With revPBE+SOC, we obtain for Ni3Cu3Sn2 (Pm) (-3% uniaxial strain along [100]) a density of states within about 0.2 eV of the Fermi level of 0.492 states/eV per atom.
Calculations on ordered RuBr1.5I1.5 (Amm2) with rev-vdW-DF2 yield a computed band gap of 0.00 eV.
Calculations on La4AgAuCu2Se8 (P2) (+3% uniaxial strain along [010]) with DFT (PBEsol) yield an energy relative to the unstrained cell of 2.199 meV/atom and a uniaxial stress, positive in tension of 1.025 GPa.
Calculations on ordered Hf0.5Zr0.5Mo2 (F-43m) (-1% uniaxial strain along [001]) with CHGNet 0.3.0 (machine-learned potential) yield an energy relative to the unstrained cell of 0.191 meV/atom and a uniaxial stress, positive in tension of -0.289 GPa.
Calculations on GaInAsSb (R3m) with revTPSS yield a volume of 28.7 Å³ per atom.
Calculations on ScH2F (P4/mmm) with AM05 yield a bulk modulus of 56 GPa.
With DFT (PBE), we obtain for PtNi3Al4 (R3) (remark: doubtful: it includes the strain energy of another functional's geometry) a formation energy of -0.71 eV per atom.
With revPBE+D3(BJ), we obtain for orthorhombic tridymite (SiO2) (C2221) a volume of 13.1 Å³ per atom. In the lab, it shows a volume of 15.08 Å³/atom (diffraction).
Calculations on Fe2CoNi (P4/mmm) (+1% biaxial strain in the (001) plane) with EAM (force field) yield a volume of 11.5 Å³ per atom.
With DFT (PBE), we obtain for ordered Ge1.5Sn1.5N4 (Pm) (+1% uniaxial strain along [001]) a volume of 14.9 Å³ per atom.
With DFT (PBEsol), we obtain for WSiO4 (I-4m2) a formation energy of -2.01 eV per atom.
With r²SCAN+rVV10, we obtain for GeF2 (P212121) (remark: doubtful: two programs disagree under rev-vdW-DF2) a lattice constant a of 4.405 Å, a lattice constant c of 7.945 Å and a mean distance to the nearest neighbour of 1.873 Å. In the lab, GeF2 (P212121) shows a = 4.682, b = 5.158, c = 8.312 Å (diffraction, on the paper's own axes).
With DFT (PBE), we obtain for MgMn2Se4 (Fd-3m) (spins alternating (001) planes) a density of states within about 0.4 eV of the Fermi level of 0.517 states/eV per atom and a largest spin moment on one atom of 3.254 μB.
Calculations on HfZrTi2S8 (Pm) (-2.4% biaxial strain in the (001) plane) with DFT (PBEsol) yield a volume of 17.8 Å³ per atom.
Calculations on antifluorite Mg2Sn (+1.5% shear strain between [001] and [110]) with optB88-vdW yield a density of states within about 0.2 eV of the Fermi level of 0.078 states/eV per atom, an energy relative to the unstrained cell of 0.604 meV/atom and a shear stress of 0.480 GPa.
Calculations on Sn2CSi5 (Cmm2) with PET-OMat-S (machine-learned potential) yield a bulk modulus of 81 GPa.
Calculations on Ba3Mg2Hf3Sb10 (Amm2) with PET-MAD-S 1.6 (machine-learned potential) (remark: without LO-TO splitting) yield a highest zone-center phonon of 257 cm⁻¹.
Calculations on InScO3 (R32) with DFT (PBE) yield a volume of 12.6 Å³ per atom.
Calculations on TaNb2N3 (Immm) with DFT (PBEsol) yield a density of states within about 0.2 eV of the Fermi level of 0.448 states/eV per atom.
With DFT (PBEsol), we obtain for ordered PtGe0.5Si0.5 (Pmn21) (+1% biaxial strain in the (010) plane) a lattice constant a of 3.663 Å, a lattice constant b of 5.647 Å, a lattice constant c of 6.061 Å, a density of 13.01 g/cm³, a mean distance to the nearest neighbour of 2.454 Å and a shortest distance from Pt to its first shell of neighbours of 2.417 Å.
With DFT (PBEsol), we obtain for PtCoO2 delafossite (+3% uniaxial strain along [0001]) a volume of 10.2 Å³ per atom.
With HSE06 hybrid DFT, we obtain for Li2AgCl3 (Immm) (+1.6% biaxial strain in the (100) plane) a computed smallest direct gap of 5.170 eV.
Calculations on HfTaN2 (P-6m2) with DFT (PBEsol) yield a density of states within about 0.2 eV of the Fermi level of 0.455 states/eV per atom and a mean Fermi velocity of 3.631 10⁵ m/s.
Calculations on cubic Ag2O (+1.6% biaxial strain in the (001) plane, other dimensions held) with DFT-LDA yield a lowest optical phonon at the zone centre (negative if imaginary) of 32.93 cm⁻¹.
With HSE06@PBE, we obtain for CdZn2S3 (R3) (+2% biaxial strain in the (0001) plane, other dimensions held) a computed smallest direct gap of 2.498 eV.
Calculations on Al4TeSe2S (P3m1) with PET-OMat-S+D3(BJ) (machine-learned potential) (remark: without LO-TO splitting) yield a highest zone-center phonon of 453 cm⁻¹.
Calculations on InBN2 (P3m1) with PW91 yield a computed band gap of 0.85 eV.
Calculations on Ca (Im-3m) with PET-OMAD-S (machine-learned potential) yield a volume of 40.1 Å³ per atom. Experimentally, Ca (Fm-3m) has a volume of 43.93 Å³/atom (298 K, diffraction).
With DFT (PBEsol), we obtain for hcp La (P63/mmc) (-1.2% uniaxial strain along [11-20]) a computed band gap of 0.00 eV. Measurements on unstrained La (fcc, Fm-3m) find a band gap of 0 eV (a metal, no gap).
Calculations on Cu2GaAlS4 (I-4) with vdW-DF2 yield a hole mass (harmonic mean over directions) of 0.535 m_e.
Calculations on CdMg3S2Se2 (Cmm2) (+1.5% biaxial strain in the (001) plane) with HSE06@PBE yield a computed smallest direct gap of 3.145 eV.
With PET-OMAD-S (machine-learned potential), we obtain for Ge2Bi2STe4 (Cm) a lowest optical phonon at the zone centre (negative if imaginary) of -137.0 cm⁻¹.